In2SSe in P2/m, #10
functional: HSE06@PBE
theoretical electronic band gap: 1.0 eV

GeSc2Si in Amm2, #38
functional: PBE
theoretical electronic band gap: 0.0 eV

MgO3Zn2 in P-3m1, #164
functional: GW (G₀W₀@PBE)
theoretical electronic band gap: 3.1 eV
lab value: MgO3Zn2 (alloy, P63mc): band gap 3.99 eV (film, optical transmission)

B3InN2P2 in P21/m, #11, on the lattice of GaB3N2P2
functional: PBE+D3
theoretical electronic band gap: 0.0 eV

aluminum antimonide, -0.8% uniaxial strain along [110]
functional: PBE0
theoretical electronic band gap: 2.4 eV
lab value: unstrained AlSb (sphalerite, F-43m): band gap 1.58 eV (300 K, indirect)

SeSiSr3 in P3m1, #156, at 4 GPa
functional: GW (G₀W₀@LDA)
theoretical electronic band gap: 1.1 eV

TaW2HfS8 in P-6m2
functional: LDA
theoretical electronic band gap: 0.0 eV

InO3Sc in R3c, #161
functional: TPSS
theoretical electronic band gap: 3.0 eV

F6KMn2Rb in Fm-3m, #225
functional: PBE
theoretical electronic band gap: 2.7 eV

HfNTi in Cmmm, #65, -1.5% biaxial strain in the (001) plane
functional: PBEsol
theoretical electronic band gap: 0.0 eV

anatase titanium dioxide
functional: PBE0
theoretical electronic band gap: 4.4 eV
lab value: band gap 3.2 eV (anatase, bulk value)

AsGa2InP2 in Cm, #8
functional: r2SCAN+D3(BJ)
theoretical electronic band gap: 1.3 eV